DFT results

CsCl-type CsBr (space group #221) by r2SCAN+rVV10 shifted to the HSE06 gap -> RI (long-wavelength limit) 1.75, ion-clamped dielectric constant 3.06, real refractive index (589 nm) 1.78, Abbe number (ν_d) 37, direct absorption edge (α = 1 μm⁻¹) 5.79 eV, calculated absorption onset energy minus bandgap 0.01 eV; vs measured: refractive index = 1.662 (single crystal), electronic permittivity = 2.83
Y2RhSn2 (space group #12) by r²SCAN -> occupation n_5p per Sn atom 2.9, barycentre of the filled part of the Sn 5p band referenced to the Fermi energy -2.67 eV
Ti2CoGa3 (space group #194) by r²SCAN -> unscreened Drude plasma frequency ħω_p 2.51 eV, minimum principal-axis bare plasma energy ħω_p,min 2.46 eV, lowest plasmon frequency 16.98 eV, α_s (opaque sample) 46 %, daylight transmission at 10 nm thickness 20 %, bandwidth of hyperbolic dispersion 0.00 eV
C4H8CrO5 (space group C2/c) by HSE06 -> calculated minimum direct band gap 4.25 eV
Ba4AlIr2O10 (space group #36) by r²SCAN -> largest sphere-integrated spin magnetic moment 0.27 Bohr magnetons, stabilization energy of the best altermagnetic state over the best competing magnetic state -14 meV per magnetic atom
CaLa2SnN (space group #123) by r2SCAN+rVV10 -> interband contribution to ε_2 at 0.5 eV 16, interband contribution to ε_2 at 0.75 eV 12, interband contribution to ε_2 at 1 eV 10, interband contribution to ε_2 at 1.25 eV 7.5, interband contribution to ε_2 at 1.5 eV 7.3, interband contribution to ε_2 at 2 eV 10
Pd5Ag2Au5 (space group C2/m) by r²SCAN -> Re ε_r at 633 nm wavelength -6.8, optical dielectric constant (imaginary part, 633 nm) 16
La6In5Sb (space group Immm) by r²SCAN -> bandwidth of hyperbolic dispersion 0.00 eV, mean imaginary dielectric constant ε₂ due to interband transitions at wavelengths of 800 to 2500 nm 33
TiPd6Al (space group #123) by r²SCAN -> Fermi-level density of states 0.40 per eV per atom
Rb2YOs3O12 (space group #166) by r²SCAN -> DOS at E_F with SOC 0.36 per eV per atom, binding energy per atom relative to free atoms (SOC included) 5.15 eV/atom
Pb3TeO4I2 (space group #38) by r²SCAN -> NN Te–O separation 2.01 Å, NN Pb–O separation 2.43 Å, NN Pb–I separation 3.49 Å
C7H3CdNO4 (space group #14) by r2SCAN+rVV10 -> second-order elastic constant C11 44.1 GPa, second-order elastic constant C12 20.9 GPa, second-order elastic constant C13 11.0 GPa, second-order elastic constant C22 95.9 GPa, second-order elastic constant C23 26.0 GPa, second-order elastic constant C33 34.8 GPa